Calculated properties

* WMo₃O₁₂, 2D sheet: DFT-LDA theoretical band gap 1.18 eV
* monoclinic In₇N₂P₃As₂ (Cm), -1.5% (010) biaxial strain, out-of-plane dimension fixed: DFT-LDA theoretical band gap 0.00 eV
* monoclinic InScAl₂N₄ (Pm), at the lattice parameters of InGaAl₂N₄: r2SCAN meta-GGA theoretical band gap 2.73 eV
* Mg3CdO4 (Pm-3m): GW (G0W0@PBE) theoretical band gap 2.83 eV
* trigonal W₂S₃Se (P3m1), uniaxial [112̄0] strain of +1%: HSE06@PBE theoretical band gap 1.26 eV
* SnPt₂S₂Te₃Se, 2D sheet, +2.4% uniaxial strain along the shortest lattice vector, other dimensions fixed: r2SCAN meta-GGA theoretical band gap 1.39 eV
* cubic NiFe (Pm3̄m), under an applied pressure of 7.5 GPa: revPBE theoretical band gap 0.00 eV
* tetragonal In₂AsSb (P4̄m2), under an applied pressure of 3 GPa: r2SCAN meta-GGA (remark: doubtful: the gap is so narrow that the bands may be crossed or inverted) theoretical band gap 0.05 eV; vs measured: InAs0.50Sb0.50 (alloy, zinc blende, F-43m): band gap = 0.11 eV (film, 5 K, magneto-infrared transmission)
* tetragonal W₇Mo (P4̄m2), uniaxial [110] strain of -1.5%: TPSS theoretical band gap 0.00 eV
* rhombohedral B₅AlN₆ (R3): HSE06@PBE theoretical band gap 6.62 eV
* tetragonal HfSn₃O₈ (I4̄2m): HSE06 hybrid DFT theoretical band gap 3.28 eV
* trigonal InAlN₂ (P3m1): GW (G0W0@PBE) theoretical band gap 1.51 eV; vs measured: Al0.5In0.5N (alloy, wurtzite, P63mc): optical gap = 2.56 eV (film, sputtered on sapphire, degenerate n-type 10^20-10^21 cm-3, Burstein-Moss shifted)
* tetragonal In₃PAs₂ (I4̄m2): DFT (PBEsol) theoretical band gap 0.00 eV; vs measured: In3PAs2 (alloy, F-43m): band gap = 0.7 eV (0 K, transmission edge and photoluminescence)
* rhombohedral CrRuO₃ (R3c): HSE06 hybrid DFT (remark: not the ground state) theoretical band gap 2.00 eV
* InBN2 (R3m), at 5 GPa: HSE06@PBE theoretical band gap 1.95 eV
* triclinic Ge₆STe₅ (P1), biaxial ε∥ = +0.5%, (001) plane: PW91 theoretical band gap 0.45 eV
* trigonal Hf₅WCN₅ (P3m1), under an applied pressure of 8 GPa: DFT (PBE) theoretical band gap 0.00 eV
* orthorhombic Sr₂AuP (Cmcm): LAK theoretical band gap 0.00 eV
* tetragonal HfGeO₄ (P4̄m2), at the lattice parameters of HfTiO₄: DFT (PBEsol) theoretical band gap 0.77 eV
* CdZnSSe (Pmm2), -1% biaxial strain in the (010) plane: DFT-LDA theoretical band gap 0.99 eV; vs measured: Cd0.5Zn0.5S0.5Se0.5 (wurtzite, P63mc): band gap = 2.43 eV (film, 300 K, optical transmission)
* tetragonal CdHgO₂ (P4/mmm): PBE+D3(BJ) theoretical band gap 0.00 eV
* Sr2BiNbO6 (Pmm2): HSE06 hybrid DFT theoretical band gap 2.27 eV
* trigonal W₂SSe₂Te (P3m1): HSE06@PBE theoretical band gap 1.11 eV
* MoTe₂, 2D sheet, under an in-plane biaxial strain of +1%: LAK theoretical band gap 1.03 eV